First-principles data

MnPd11 [Immm]; DFT-r2SCAN; shortest Pd–Pd bond length: 2.73 Å; distance between the nearest manganese and palladium atoms: 2.74 Å
Remeika phase Sn13Rh4Ca3; DFT-r2SCAN; mean atoms-in-molecules (AIM) basin volume for Ca: 14.4 Å³; mean atoms-in-molecules (AIM) basin volume for Rh: 22.0 Å³; mean atoms-in-molecules (AIM) basin volume for Sn: 25.6 Å³
monoclinic Er2LaNa3Te6 [C2/m]; r²SCAN+rVV10; average volume per atom: 31.7 Å³ per atom
tetragonal Pd5CoTe [P4/mmm]; DFT-r2SCAN; ΔEf: -0.15 eV per atom
Th2Zn17-type Fe17Gd2; DFT-r2SCAN; average volume per atom: 13.8 Å³ per atom; vs experimental value: volume 13.77 Å³/atom (diffraction)
tetragonal ordered Rb0.5Na0.5ZnF3 [P4/mmm]; DFT-r2SCAN; effective mass of electrons: 0.46 m₀
rhombohedral ordered Cs0.5Rb0.375Na0.125Cl [R-3m]; r²SCAN+rVV10; average volume per atom: 36.4 Å³ per atom
orthorhombic TaNpTlO6 [Imma]; r²SCAN+U; average volume per atom: 17.2 Å³ per atom
orthorhombic ordered Au7Sn0.5Ge0.5 [Amm2]; DFT-r2SCAN; D(EF): 0.27 per eV per atom
Rb2Y2SnS6 [C2/m]; r²SCAN+rVV10; Rb 4p electron count per atom (filled states): 6.0; occupied Rb 4p band center relative to the valence band maximum: -10.02 eV; Y 4d electron count per atom (filled states): 1.7; Sn 5s electron count per atom (filled states): 1.1; occupied Sn 5s band center relative to the valence band maximum: -7.24 eV; Sn 5p electron count per atom (filled states): 1.9
cubic InRuCoTa [F-43m]; DFT-r2SCAN; distance between the nearest cobalt and indium atoms: 2.71 Å; distance between the nearest tantalum and cobalt atoms: 2.71 Å; distance between the nearest tantalum and ruthenium atoms: 2.71 Å
RbHgTlTe [F-43m]; r²SCAN+rVV10 shifted to the HSE06 gap; 589 nm absorption coefficient due to k-conserving transitions: 18 per μm; ideal solar cell efficiency for a 0.5 μm thick absorber with direct absorption only: 28.2 %
Ce4Ga2O4S5 [P1]; DFT-HSE06; calculated minimum direct band gap: 0.27 eV
hexagonal Mo3Zr4 [P6/mmm]; DFT-r2SCAN; shortest Mo–Mo bond length: 2.62 Å; shortest Zr–Zr bond length: 2.75 Å
orthorhombic InAuCa [Pnma]; DFT-r2SCAN; Ca-site Vzz: 1.33 ×10²¹ V/m²; asymmetry parameter of the electric field gradient at Ca: 0.19; magnitude of e²qQ/h at the Ca site: 1.31 MHz; highest-frequency Ca NQR line: 0.280 MHz; In-site Vzz: 7.36 ×10²¹ V/m²; asymmetry parameter of the electric field gradient at In: 0.68
tetragonal Cu4Zr2As5 [I4/mmm]; DFT-r2SCAN; ratio of absorption cross-section to particle volume for a small sphere suspended in water at wavelengths of 400 to 700 nm: 16 μm²/μm³; ratio of absorption cross-section to particle volume for a small sphere suspended in water at wavelengths of 700 to 1350 nm: 4.6 μm²/μm³
monoclinic Ag2RbPSe2S2 [C2]; r²SCAN+rVV10; occupied Se 4p band center relative to the valence band maximum: -3.09 eV; S 3p electron count per atom (filled states): 4.7; occupied S 3p band center relative to the valence band maximum: -3.66 eV
monoclinic Ti4MnS8 [C2/m]; DFT-r2SCAN; shear modulus: 36.2 GPa; Young's modulus: 89.1 GPa; Poisson's ratio (μ): 0.23; ρ: 3.38 g/cc; B: 51.8 GPa; universal elastic anisotropy index: 1.4
monoclinic Au2AgBa2 [C2/m]; DFT-r2SCAN; Ba 5d contribution to N(EF) in states per eV per Ba atom: 0.76; Ag 4d contribution to N(EF) in states per eV per Ag atom: 0.025; Au 5d contribution to N(EF) in states per eV per Au atom: 0.040
orthorhombic NpCuBa2S5 [Cmc2_1]; r²SCAN+rVV10 shifted to the HSE06 gap; refractive index at 589 nm for light polarized along a: 2.52; refractive index nb at 589 nm: 2.33; refractive index nc at 589 nm: 2.22
hexagonal Hf6BSb2 [P-62m]; DFT-r2SCAN; Hf 5d electron count per atom (filled states): 3.1; centre of gravity of the occupied Hf 5d states with respect to the Fermi energy: -2.22 eV; B 2p electron count per atom (filled states): 2.6; centre of gravity of the occupied B 2p states with respect to the Fermi energy: -2.90 eV; Sb 5s electron count per atom (filled states): 1.4; centre of gravity of the occupied Sb 5s states with respect to the Fermi energy: -10.86 eV
SrAg2Ta2O7 [Immm]; r²SCAN shifted to the HSE06 gap; long-wavelength refractive index: 2.13; ε_inf: 4.55; refractive index n (λ = 589 nm): 2.21; long-wavelength Δn: 0.095; Δn at 589 nm: 0.128; Abbe number: 16
orthorhombic AlZn2Pd3Zr3 [Amm2]; DFT-r2SCAN; worst-axis ρ0λ: 40.1 ×10⁻¹⁶ Ω m²
orthorhombic Sn2InMg5 [Immm]; DFT-r2SCAN (remark: elastically unstable); second-order elastic constant C44: 18.7 GPa; second-order elastic constant C55: -8.0 GPa; second-order elastic constant C66: 17.0 GPa
tetragonal GaCd2NaTe4 [I-42m]; r²SCAN+rVV10 shifted to the HSE06 gap; calculated energy difference ΔE (absorption onset minus band gap): 0.18 eV; threshold energy for direct absorption of 10 per micrometer: 2.81 eV; 589 nm absorption coefficient due to k-conserving transitions: 2.6 per μm; ideal solar cell efficiency for a 0.5 μm thick absorber with direct absorption only: 22.7 %
tetragonal CoNdGe [P4/nmm]; DFT-r2SCAN; average partial charge on neodymium by Bader partitioning: 1.36 e; average partial charge on cobalt by Bader partitioning: -0.29 e; average partial charge on germanium by Bader partitioning: -1.07 e
rhombohedral Co3B7O13I [R3c]; r²SCAN+U shifted to the HSE06 gap; threshold energy for direct absorption of 1 per micrometer: 4.52 eV; calculated energy difference ΔE (absorption onset minus band gap): 0.04 eV; threshold energy for direct absorption of 10 per micrometer: 4.67 eV; 589 nm absorption coefficient due to k-conserving transitions: 0.00 per μm; ideal solar cell efficiency for a 0.5 μm thick absorber with direct absorption only: 0.0 %
tetragonal AlHg2CuS4 [I-4]; DFT-r2SCAN; rate of change of the band gap with pressure: 49.9 meV/GPa; calculated volumetric deformation potential of the energy gap: -3.55 eV; calculated volume deformation potential of the minimum direct band gap: -3.55 eV; B: 71.2 GPa
tetragonal FeMnTaHf [P4mm]; DFT-r2SCAN; Fe 3d electron count per atom (filled states): 6.9; centre of gravity of the occupied Fe 3d states with respect to the Fermi energy: -1.77 eV
triclinic V2P4S13 [P-1]; r²SCAN+rVV10; effective hole mass along a direction 10 degrees from the crystallographic b axis: 3.6 m₀; hole effective mass at 19° from the normal to the bc plane: 16 m₀
orthorhombic CuV12Ge3 [Pmmm]; DFT-r2SCAN; Ge 4p electron count per atom (filled states): 3.3; centre of gravity of the occupied Ge 4p states with respect to the Fermi energy: -3.72 eV
NaPu(PO4)2 [C2/m]; DFT-r2SCAN; saturation magnetization: 0.20 T